Computed values

According to PBE+D3(BJ), TiSnS4 [P2/m] has a mean spacing of the layers of 5.568 Å.
As measured, SnTe (cubic, Fm-3m) has an electron affinity of 4.5 eV (298 K). At the HSE03 level, the (001) surface of rock-salt SnTe [Fm-3m] (18.9 Å film) (remark: doubtful: the step to a band edge, which was taken from another method's bands, may not hold here) shows an electron affinity of 3.68 eV.
At the r²SCAN level, a thin (001)-oriented layer of NaCl (≈14-Å-thick layer) shows an electron affinity of 1.09 eV.
In experiments on Ge2N2O (Cmc21), the volume is 13.68 Å³/atom (diffraction). According to r²SCAN, Ge2N2O [Cmc2_1] has a volume of 13.8 Å³ per atom.
According to PET-OMAD-S (machine-learned potential), Nb2CN [R-3m] has a volume of 10.8 Å³ per atom.
At the r²SCAN level, neutral antisite nickel on the palladium sublattice (Ni_Pd) (site 3 of 3) in Rb4Pd3Ni3S8 [C2] (relative to the pure elements, supercell of 36 atoms) shows a formation energy of -0.06 eV.
At the r2SCAN+D3(BJ)-ATM level, a (111)-oriented surface of CdH2 [Fm-3m] (17.5 Å thick film) (remark: doubtful: the cells may differ in a second way, such as a distortion that only some of them made, so their differences needn't come from the stated change) shows a work function of 4.02 eV.
According to GFN1-xTB (tight binding), Sn3Si [Fmm2] has a bulk modulus of 57 GPa.
According to GGA-PBEsol, a (110)-oriented surface of K2NaAlF6 [Fm-3m] (8.6 Å thick film) has an ionization energy of 7.52 eV.
At the GGA-PBE level, phosphorus replacing oxygen (P_O) (site 2 of 3) in thortveitite-type Mg2As2O7 (4.76% P-doped) shows a lattice constant a of 6.827 Å, a lattice constant b of 8.674 Å, a lattice constant c of 4.942 Å, a mean distance from the doped site to its 2 nearest neighbours of 2.243 Å and a change in volume per atom of 4.320 %.
At the Stillinger-Weber (force field) level, Cd4STeSe2 [Pm] shows a shear modulus (Hill average) of 29.17 GPa, a Young's modulus (Hill average) of 73.67 GPa, a highest zone-centre vibration of the computed cell of 353.0 cm⁻¹, an energy of mixing from Cd4SSe3 and Cd4STe3 in the Pmm2 structure of 8.651 meV/atom, a Poisson's ratio (Hill average) of 0.263 and a longitudinal speed of sound in a polycrystal of 4.020 km/s.
At the optB88-vdW level, Bi substituting for Mo in WMoS4 [P-3m1] (1 in 8) (remark: doubtful) shows a net spin moment of the cell of 0.932 μB.
At the PBE+rVV10L level, a (010)-oriented surface of TiPtSi2 [Pmn2_1] (10.9 Å thick film) shows a density of states within about 0.2 eV of the Fermi level of 0.548 states/eV per atom.
At the HSE06 level, a neutral hafnium vacancy (V_Hf) in Hf2ZrTiO8 [P-42m] (24-site supercell) shows a computed widest gap near the Fermi level of 3.005 eV, a computed gap between filled and empty levels of 0.168 eV, a net spin moment of the cell of 0.000 μB and a largest spin moment on one atom of 0.378 μB.
At the GGA-PBE level, a (110)-oriented surface of CoNiAl2 [Pmm2] (4.3 Å thick film) shows a density of states within about 0.2 eV of the Fermi level of 0.926 states/eV per atom.
According to GGA-PBE, a neutral tellurium vacancy (V_Te) (site 1 of 4) in a sheet of Sb4AsTe4Br (20-site supercell) (remark: doubtful) has an ionization energy of 5.31 eV.